Simulation summary

At the Boltzmann transport at a constant relaxation time (r2SCAN's bands fitted to HSE06's, with spin-orbit coupling) level, Ag₃SbTe₄ [I4̄2m] (temperature: 300, bands: hse06, doping: 20) shows a thermopower at room temperature for hole doping of 10²⁰ cm⁻³ within the constant scattering time approximation of 78 μV/K, a hole conductivity effective mass m*c (p = 10²⁰ cm⁻³, T = 300 K) of 0.46 m₀, a Fermi surface complexity factor at room temperature for a hole concentration of 10²⁰ cm⁻³ of 1.4, a p-type PF_max (300 K, τ = 10 fs) of 3.5 μW/(cm K²), a maximum p-type power factor along the best axis at room temperature (τ = 10 fs) of 3.7 μW/(cm K²) and a ratio of the maximum p-type power factor along the best axis to the worst-axis power factor at the same carrier concentration and 300 K of 1.1. In experiments on GdBiFe2O6 (alloy, Pnma), the band gap is 1.8 eV (UV-vis absorption). According to r²SCAN, GdBiFe₂O₆ [Pmn2₁] has a calculated Eg of 1.8 eV. According to r²SCAN, La3Ti2Ge4N11 [P42bc] has a volume of 15 Å^3/atom. According to r²SCAN, InI3 [P-3] (temperature: 150) has a lattice thermal conductivity κL in the c direction at 150 K from the phonon BTE with the r2SCAN functional of 0.72 W m⁻¹ K⁻¹. According to r²SCAN, BaSrBiZnO₆ [F4̄3m] (remark: the magnetic order is undecided) has a magnetic moment per atom of 0.1 μ_B/atom. In experiments on Lu2O3 (C-type, Ia-3), the formation enthalpy is -1878 kJ/mol. According to PBE0, Lu₂O₃ [Amm2] has a formation energy of -3.6 eV atom⁻¹. According to r²SCAN, Ti3N3F2 [I4/mmm] has a density ρ of 4.37 g/cm³, a formation energy with respect to competing phases of 21 meV atom⁻¹, an E_coh of 6.15 eV atom⁻¹ and a N(EF) of 0.32 per eV per atom. At the HSE level, Sr(BrO₃)₂ [P2₁] shows a calculated Eg of 5.3 eV. According to r²SCAN, TiO(SeO₃) [C2/c] has an electronic dielectric constant of 4.87. In the lab, NaVO3 (β, metamunirite, Pnma) shows a refractive index of 1.78 (at 589 nm, least principal value). At the r2SCAN, of the electrons alone, at long wavelengths level, NaVO3 [Cc] shows a Δn of 0.532 and a real part of the refractive index of 2.262. According to r²SCAN, Re3Al2B [P4132] has a calculated Eg of 0.0 eV. In the lab, Zr5Al4 (P63/mcm) shows a formation enthalpy of -468 kJ/mol (Knudsen effusion). At the r²SCAN level, Zr₅Al₄ [P6₃/mcm] shows a formation energy of -0.5 eV atom⁻¹. At the AMSET without the carriers' screening of phonons (r2SCAN's bands fitted to HSE06's, with spin-orbit coupling) level, LaCo₄Sn₃Sb₉ [R3] shows an AMSET-calculated electron mobility μe at room temperature of 197 cm² V⁻¹ s⁻¹, a (S²σ)_max (n-type, T = 300 K, AMSET) of 84.4 μW/(cm K²), a thermoelectric power from AMSET for 10¹⁹ electrons/cm³ at room temperature of -346 μV/K, a zT_max (n-type, 300 K, assumed κ_lat) of 1.07, a μe (AMSET, 300 K, second-best axis) of 186 cm² V⁻¹ s⁻¹ and a polar optical phonon scattering rate of electrons in the pure crystal at room temperature of 17.4 per ps. At the r²SCAN level, NaLi₅Zn₃S₆ [P31m] shows a low-frequency dielectric constant of 10. According to r²SCAN, Zr₂B₂N [R3̄m] (spin-orbit: if heavy) has a lowest principal value of ρe-ph at room temperature from r2SCAN with any correction for spin-orbit interaction of 12.08 μΩ·cm, a resistivity anisotropy ρ_max/ρ_min (r2SCAN, with any spin-orbit correction) of 1.06, a phonon contribution to the electrical resistivity at 77 K (Ziman formula) of 0.82 μΩ·cm, a r2SCAN phonon-limited temperature coefficient of resistivity α at room temperature with any correction for spin-orbit coupling of 0.470 % per K, a Drude relaxation time at room temperature (r2SCAN, with any spin-orbit correction) of 11.3 fs and a Drude plasma energy at the r2SCAN level, with any correction for the spin-orbit interaction of 5.88 eV. According to GGA-PBEsol, the (130) surface of CoNi₂Si₆ [Cmcm] (NM calculation) has an E_surf of 1.6 J m⁻².